PET-OMat-S (machine-learned potential) run on HfSi3C4 in Amm2, No. 38, Imm2 order with 42% unlike pairs finished: volume = 11.9 Å^3/atom
LDA run on C2H9N4O4As in Cc (remark: doubtful: it includes the strain energy of another functional's geometry) finished: enthalpy of formation = -0.83 eV per atom
PBEsol run on BaRuO4 in I41/a, on the lattice of CaRuO4 finished: highest spin moment of any atom = 0.720 μ_B
PET-OMat-S (machine-learned potential) run on BaOsFeO6 in P-31m, No. 162 finished: volume = 15.3 Å^3/atom
PET-OMat-S (machine-learned potential) run on MnAuPd in I4mm (remark: not the ground state) finished: enthalpy of formation = -0.21 eV per atom
mBEEF run on ZrWTi3C5 in R3m, No. 160 (remark: doubtful: it includes the strain energy of another functional's geometry) finished: enthalpy of formation = -0.72 eV per atom
r2SCAN run on Sr4CuAuAs2 in P4/mmm, No. 123, P4/mmm order with 33% unlike pairs finished: volume = 27.6 Å^3/atom
PBEsol run on Au3PTe2S2 in Pc, on the lattice of Ag3PTe2S2 finished: ⟨dNN⟩ = 2.293 angstrom, Au-site bond distance averaged over the first neighbor shell = 2.772 angstrom
r2SCAN run on Ti2InSi in P4/mmm finished: B0 = 120 GPa
HSE06+D3(BJ) run on HfVBr6 in P-31m, spins 120° spiral finished: theoretical bandgap = 2.33 eV
LDA run on Cr2TaMoC4 in Pmm2, No. 25, +1.5% uniaxial strain along [010], other dimensions held finished: near-Fermi-level density of states (DOS, window half-width ≈ 0.2 eV) = 0.489 states/eV per atom
r2SCAN run on Li3AgI4 in Pmm2 finished: total-energy difference E − E(ordered I-42m) = 0.195 meV per atom
TPSS run on gamma-dinickel orthosilicate (remark: doubtful: it includes the strain energy of another functional's geometry) finished: enthalpy of formation = -1.34 eV per atom [measured: formation enthalpy = -1390 kJ/mol (powder, 298.15 K)]
PBEsol run on Mg4La4BiP3O2 in Amm2, No. 38 finished: B0 = 83 GPa
r²SCAN+D3(BJ) run on Hf3Zr2SSe9 in P3m1 finished: hole effective mass (harmonic mean over directions) = 0.293 mₑ
MACE-MPA-0 (machine-learned potential) run on BaMn2PBi in I4mm, No. 107 (remark: not the ground state) finished: modulus of rigidity (Hill average) = 30.34 GPa, Hill Young's modulus EH = 76.50 GPa, second-order elastic constant C11 = 72.95 GPa, second-order elastic constant C12 = 30.45 GPa, second-order elastic constant C13 = 47.58 GPa, second-order elastic constant C33 = 99.13 GPa
BEEF-vdW run on BiTlSeTe in P-6m2, No. 187 finished: θD^el = 143.7 K
r²SCAN+D3(BJ) run on C6H6N2O4Se in Cc finished: electron effective mass m* = 4.22 mₑ
PBEsol+SOC run on Hf3TiS4Se4 in P-3m1, No. 164 finished: near-Fermi-level density of states (DOS, window half-width ≈ 0.4 eV) = 0.202 states/eV per atom
optB86b-vdW run on SrHg5P4 in P-3m1 finished: near-Fermi-level density of states (DOS, window half-width ≈ 0.2 eV) = 0.267 states/eV per atom
MACE-MPA-0 (machine-learned potential) run on La4Zn2Al in R-3m, No. 166 finished: enthalpy of formation = -0.22 eV per atom
HSE06 run on HfZrSbAs in P3m1 (remark: doubtful: it includes the strain energy of another functional's geometry) finished: enthalpy of formation = -1.06 eV per atom
HSE06 run on Ba2GaTaO6 in Fm-3m, No. 225 finished: volume = 13.1 Å^3/atom
HSE06 run on SrPdH6 in R-3m, No. 166, on the lattice of SrNiH6 finished: ⟨dNN⟩ = 1.731 angstrom, mean Pd-site bond distance (CN = 6) = 1.608 angstrom